1. tetragonal Y2PdAg (No. 123): revTPSS volume 22.2 Å³/atom
2. cubic Mo4GeSn3 (No. 215): DFT-r2SCAN (remark: without LO-TO splitting) highest zone-center phonon 238 cm-1
3. AgMgCuSe2 (P2/c): MS-B86bl hole mass (harmonic mean over directions) 0.587 m_e
4. HP-Bi2O3 (No. 159), +0.8% biaxial strain in the (0001) plane: DFT-HSE06 theoretical smallest direct gap 2.745 eV, energy relative to the unstrained cell 0.503 meV/atom, mean in-plane stress, positive in tension 0.675 GPa [experiment: unstrained Bi2O3 (β, tetragonal, P-421c): band gap 2.58 eV]
5. rhombohedral KNa2BiBr6 (No. 146), +0.8% biaxial strain in the (0001) plane: DFT-PBEsol lowest optical phonon at the zone centre (negative if imaginary) 40.82 cm⁻¹
6. tetragonal FePtAgNi5 (No. 123): DFT-PBEsol elastic constant C13 183.3 GPa, elastic constant C33 250.7 GPa, elastic constant C44 115.6 GPa, largest spin moment on one atom 2.865 μB, Poisson's ratio (Hill average) 0.330, longitudinal speed of sound in a polycrystal 5.308 km/s
7. tetragonal Co2HfSi2 (No. 139): BLYP density of states within about 0.2 eV of the Fermi level 0.579 states/eV per atom
8. tetragonal CaMgGe (No. 129): PET-OMat-S (machine-learned potential) formation energy -0.54 eV/atom
9. cubic BaSi2, +2% biaxial strain in the (111) plane, other dimensions held: SG4 (remark: without LO-TO splitting) highest zone-center phonon 358 cm-1 [experiment: BaSi2 (orthorhombic, Pnma): highest zone-centre phonon 486 cm⁻¹ (film, Raman microscopy)]
10. HfTiSn2S4Se4 (P1): HSE06+D3(BJ) formation energy -0.98 eV/atom
11. trigonal GeSi10C (No. 156), -0.75% biaxial strain in the (11-20) plane: MACE-MPA-0 (machine-learned potential) (remark: without LO-TO splitting) highest zone-center phonon 646 cm-1
12. KNi2Se2 (I4/mmm), at 4 GPa: DFT-r2SCAN resistivity times mean free path, ρλ (along c) 28.67 10⁻¹⁶ Ω m²
13. Cd3In2GaP3Se3 (Cm), +0.8% biaxial strain in the (010) plane: PET-OMat-S (machine-learned potential) volume 27.2 Å³/atom
14. CaAuZn2Sn (I4mm): HSE12s theoretical band gap 0.00 eV
15. rhombohedral Ga3Al2PAs4 (No. 160), on the lattice of In3Al2PAs4: DFT-r2SCAN lowest optical phonon at the zone centre (negative if imaginary) 48.90 cm⁻¹
16. beta-Ga2O3 (C2/m), +1% biaxial strain in the (001) plane: SevenNet-l3i5 (machine-learned potential) volume 11.1 Å³/atom [experiment: unstrained Ga2O3 (C2/m): volume 10.44 Å³/atom (273 K, diffraction)]